Ca1 Fe1 Nd2 O6 in R-3, rhombohedral by MACE-MPA-0 (machine-learned potential) → G_VRH 30.76 GPa, VRH-averaged elastic modulus E 83.26 GPa, single-crystal elastic constant C11 194.2 GPa, single-crystal elastic constant C12 77.16 GPa, single-crystal elastic constant C13 34.48 GPa, single-crystal elastic constant C33 178.2 GPa
selenium (Se) in P3121, trigonal by PBE (remark: doubtful: it relaxed to a cell whose proportions differ from the given one's by over 8%) → G_VRH 11.65 GPa, VRH-averaged elastic modulus E 28.89 GPa, single-crystal elastic constant C11 21.15 GPa, single-crystal elastic constant C12 7.21 GPa, single-crystal elastic constant C13 18.78 GPa, single-crystal elastic constant C33 77.34 GPa; vs measured: Se (amorphous): shear modulus 3.7 GPa, Young's modulus 10 GPa
tungsten trioxide (WO3) in Pm-3m, cubic by PBE → G_VRH 125.9 GPa, VRH-averaged elastic modulus E 319.9 GPa, single-crystal elastic constant C11 609.0 GPa, single-crystal elastic constant C12 43.83 GPa, single-crystal elastic constant C44 68.18 GPa
Mg3 P4 Sb2 in P-43m, cubic by MACE-MPA-0 (machine-learned potential) → G_VRH 13.68 GPa, VRH-averaged elastic modulus E 37.50 GPa, single-crystal elastic constant C11 65.26 GPa, single-crystal elastic constant C12 40.07 GPa, single-crystal elastic constant C44 14.45 GPa, ν (Hill average) 0.371
Mn2AuPdNi4 in Pmmm by MACE-MPA-0 (machine-learned potential) → G_VRH 74.07 GPa, VRH-averaged elastic modulus E 192.9 GPa, ν (Hill average) 0.302, aggregate compressional wave velocity V_P 5.044 km/s, S-wave velocity of the polycrystalline material 2.686 km/s, Debye characteristic temperature from elastic data 379.0 K
magnesium bismuthide (Mg3Bi2) in P-3m1, trigonal, using the Mg3Sb2 cell parameters by PBEsol (remark: doubtful) → G_VRH 20.16 GPa, VRH-averaged elastic modulus E 53.62 GPa, single-crystal elastic constant C11 78.64 GPa, single-crystal elastic constant C12 46.94 GPa, single-crystal elastic constant C13 33.23 GPa, single-crystal elastic constant C33 88.80 GPa; vs measured: unstrained Mg3Bi2 (P-3m1): shear modulus 13.4 GPa (resonant ultrasound spectroscopy), Young's modulus 36 GPa (by resonant ultrasound spectroscopy)
tantalum nitride (TaN) in P63/mmc, hexagonal by PET-OMat-S (machine-learned potential) → G_VRH 177.5 GPa, VRH-averaged elastic modulus E 455.8 GPa, single-crystal elastic constant C11 581.6 GPa, single-crystal elastic constant C12 241.2 GPa, single-crystal elastic constant C13 234.8 GPa, single-crystal elastic constant C33 574.0 GPa; vs measured: TaN (ε, P-62m): Young's modulus 575.65 GPa (293 K)
wurtzite indium phosphide in P63mc, hexagonal by PBEsol → G_VRH 31.91 GPa, VRH-averaged elastic modulus E 82.57 GPa, single-crystal elastic constant C11 112.9 GPa, single-crystal elastic constant C12 48.91 GPa, single-crystal elastic constant C13 36.57 GPa; vs measured: InP (F-43m): shear modulus 33 GPa, Young's modulus 86 GPa
vysotskite (PdS) in P42/m by PBE → G_VRH 32.33 GPa, VRH-averaged elastic modulus E 88.55 GPa, single-crystal elastic constant C11 159.9 GPa, single-crystal elastic constant C12 88.19 GPa, single-crystal elastic constant C13 85.50 GPa, single-crystal elastic constant C33 181.3 GPa
face-centered cubic copper by MACE-MPA-0 (machine-learned potential) → G_VRH 45.76 GPa, VRH-averaged elastic modulus E 122.9 GPa, single-crystal elastic constant C11 157.6 GPa, single-crystal elastic constant C12 117.4 GPa, single-crystal elastic constant C44 78.57 GPa, ν (Hill average) 0.343; vs measured: shear modulus 48.3 GPa (fcc), Young's modulus 124 GPa (fcc), C11 168 GPa (fcc, single crystal), C12 122.5 GPa (fcc, single crystal, listed beside 0 K calculations), C44 75 GPa (single crystal, 300 K), Poisson's ratio 0.35 (fcc)
Be2TaVB2 in P-6m2 by MACE-MPA-0 (machine-learned potential) → G_VRH 250.8 GPa, VRH-averaged elastic modulus E 595.8 GPa, single-crystal elastic constant C11 683.2 GPa, single-crystal elastic constant C12 161.4 GPa, single-crystal elastic constant C13 178.8 GPa, single-crystal elastic constant C33 486.0 GPa
Hg1 Se1 Te1 Zn1 in Pmm2, orthorhombic, using the CdHgSeTe cell parameters by PET-OMat-S (machine-learned potential) → G_VRH 16.31 GPa, VRH-averaged elastic modulus E 39.78 GPa, ν (Hill average) 0.220, aggregate compressional wave velocity V_P 2.782 km/s, S-wave velocity of the polycrystalline material 1.668 km/s, Debye characteristic temperature from elastic data 170.5 K
Mo1 O10 V2 W1 in P-4, tetragonal by PET-OMat-S+D3(BJ) (machine-learned potential) → G_VRH 33.94 GPa, VRH-averaged elastic modulus E 67.35 GPa, single-crystal elastic constant C11 105.8 GPa, single-crystal elastic constant C12 -28.95 GPa, single-crystal elastic constant C13 5.55 GPa, single-crystal elastic constant C33 34.26 GPa
Ga5Al2P2As5 in R3m by PET-MAD-S 1.6+D3(BJ) (machine-learned potential) → G_VRH 42.74 GPa, VRH-averaged elastic modulus E 106.8 GPa
tiemannite (mercury selenide) by PBEsol → G_VRH 14.45 GPa, VRH-averaged elastic modulus E 39.64 GPa, single-crystal elastic constant C11 61.46 GPa, single-crystal elastic constant C12 46.43 GPa, single-crystal elastic constant C44 22.35 GPa, ν (Hill average) 0.372; vs measured: shear modulus 14.8 GPa (isotropic average of measured elastic constants), C11 62.2 GPa (ultrasonic wave velocities), C12 46.4 GPa (ultrasonic), C44 22 GPa (at 300 K, by pulse-echo sound-velocity measurements), Poisson's ratio 0.361 (isotropic average of measured elastic constants)
S1 Se1 Zr1 in P3m1, trigonal, using the SnSSe cell parameters by PBE+D3(BJ) → G_VRH 23.51 GPa, VRH-averaged elastic modulus E 56.13 GPa, single-crystal elastic constant C11 110.2 GPa, single-crystal elastic constant C12 19.18 GPa, single-crystal elastic constant C13 6.13 GPa
hexagonal diamond silicon in P63/mmc, hexagonal by PET-OMat-S (machine-learned potential) → G_VRH 63.35 GPa, VRH-averaged elastic modulus E 154.5 GPa, energy per atom referenced to the Ia-3 structure -148.6 meV/atom, ν (Hill average) 0.220, Vickers hardness (empirical model) 9.566 GPa, aggregate compressional wave velocity V_P 8.788 km/s; vs measured: Si (Fd-3m): shear modulus 66.6 GPa (isotropic aggregate from single-crystal elastic constants), Young's modulus 169 GPa (along cantilever length), Poisson's ratio 0.23 (polycrystal), microindentation hardness 1150 kgf/mm², longitudinal speed of sound 8.95 km/s (298 K, isotropic average from elastic moduli)
Pt1 Ti4 Zn1 in C2/m, monoclinic by SevenNet-0 (machine-learned potential) → G_VRH 20.18 GPa, VRH-averaged elastic modulus E 57.63 GPa
SiGe in P63/mmc by MACE-MPA-0 (machine-learned potential) → G_VRH 21.51 GPa, VRH-averaged elastic modulus E 59.01 GPa, energy per atom referenced to the P-3m1 structure 329.3 meV/atom, ν (Hill average) 0.372, aggregate compressional wave velocity V_P 4.810 km/s, S-wave velocity of the polycrystalline material 2.174 km/s
S1 Se1 Sn2 in R-3m, rhombohedral by PBEsol → G_VRH 31.02 GPa, VRH-averaged elastic modulus E 78.94 GPa, single-crystal elastic constant C11 97.80 GPa, single-crystal elastic constant C12 29.77 GPa, single-crystal elastic constant C13 46.24 GPa, single-crystal elastic constant C33 80.06 GPa
Nb1 Si2 Zr1 in Pmmm, orthorhombic by PET-OMAD-S (machine-learned potential) → G_VRH 51.79 GPa, VRH-averaged elastic modulus E 139.3 GPa, ν (Hill average) 0.345, aggregate compressional wave velocity V_P 6.004 km/s, S-wave velocity of the polycrystalline material 2.923 km/s, Debye characteristic temperature from elastic data 384.4 K
Cd3 Ga2 Pt3 in Pmm2, orthorhombic by SevenNet-l3i5 (machine-learned potential) → G_VRH 15.34 GPa, VRH-averaged elastic modulus E 43.50 GPa
C4 Hf3 Mo1 in R-3m, rhombohedral by PET-MAD-S 1.6 (machine-learned potential) → G_VRH 169.1 GPa, VRH-averaged elastic modulus E 412.8 GPa, single-crystal elastic constant C11 479.5 GPa, single-crystal elastic constant C12 140.2 GPa, single-crystal elastic constant C13 140.4 GPa, single-crystal elastic constant C33 417.4 GPa
hexagonal indium nitride by PBEsol → G_VRH 53.32 GPa, VRH-averaged elastic modulus E 141.3 GPa, single-crystal elastic constant C11 213.2 GPa, single-crystal elastic constant C12 107.2 GPa, single-crystal elastic constant C13 88.02 GPa, single-crystal elastic constant C33 222.4 GPa; vs measured: C12 104 GPa (298 K); InN (P63mc): C11 225 GPa (film, grazing-incidence inelastic x-ray scattering), C13 108 GPa (film, grazing-incidence inelastic x-ray scattering), C33 265 GPa (film, grazing-incidence inelastic x-ray scattering)
Cu1 F2 Na1 in P4/mmm, tetragonal by SevenNet-l3i5 (machine-learned potential) → G_VRH 14.07 GPa, VRH-averaged elastic modulus E 39.29 GPa, single-crystal elastic constant C11 73.76 GPa, single-crystal elastic constant C12 60.03 GPa, single-crystal elastic constant C13 49.73 GPa, single-crystal elastic constant C33 101.4 GPa
O6 Pb1 Sr2 Zr1 in P4/mmm, tetragonal, using the Ba2ZrPbO6 cell parameters by MACE-MPA-0 (machine-learned potential) → G_VRH 61.71 GPa, VRH-averaged elastic modulus E 155.0 GPa, single-crystal elastic constant C11 186.0 GPa, single-crystal elastic constant C12 77.48 GPa, single-crystal elastic constant C13 53.72 GPa, single-crystal elastic constant C33 209.6 GPa
Ga2 N1 P1 in P3m1, trigonal, using the Al2NP cell parameters by PBEsol → G_VRH 57.45 GPa, VRH-averaged elastic modulus E 150.5 GPa, single-crystal elastic constant C11 201.5 GPa, single-crystal elastic constant C12 98.05 GPa, single-crystal elastic constant C13 77.59 GPa, single-crystal elastic constant C33 284.5 GPa
omeiite (OsAs2) in Pnnm by PBE → G_VRH 119.2 GPa, VRH-averaged elastic modulus E 288.1 GPa, ν (Hill average) 0.209, aggregate compressional wave velocity V_P 5.472 km/s, S-wave velocity of the polycrystalline material 3.321 km/s
calcium metavanadate (CaV2O6) in Fm-3m, cubic by SevenNet-0 (machine-learned potential) → G_VRH 89.93 GPa, VRH-averaged elastic modulus E 232.6 GPa, single-crystal elastic constant C11 364.7 GPa, single-crystal elastic constant C12 98.53 GPa, single-crystal elastic constant C44 68.85 GPa, ν (Hill average) 0.293
Ge2 S1 Se1 in P4/mmm, tetragonal by PW91 → G_VRH 42.11 GPa, VRH-averaged elastic modulus E 102.0 GPa, single-crystal elastic constant C11 120.6 GPa, single-crystal elastic constant C12 58.36 GPa, single-crystal elastic constant C13 4.28 GPa, single-crystal elastic constant C33 154.8 GPa
wurtzite GaP in P63mc by PBEsol → G_VRH 52.58 GPa, VRH-averaged elastic modulus E 130.7 GPa, energy per atom referenced to the Pa-3 structure -135.9 meV/atom, ν (Hill average) 0.243, Vickers hardness (empirical model) 7.940 GPa; vs measured: GaP (F-43m): shear modulus 56 GPa (polycrystal, 298 K), Young's modulus 142 GPa, Poisson's ratio 0.31 (single crystal), Knoop hardness 8.34 GPa
Mo1 N6 W5 in P3m1, trigonal by PET-OMAD-S (machine-learned potential) → G_VRH 87.30 GPa, VRH-averaged elastic modulus E 238.3 GPa, single-crystal elastic constant C11 356.2 GPa, single-crystal elastic constant C12 204.3 GPa, single-crystal elastic constant C13 249.5 GPa, single-crystal elastic constant C33 658.8 GPa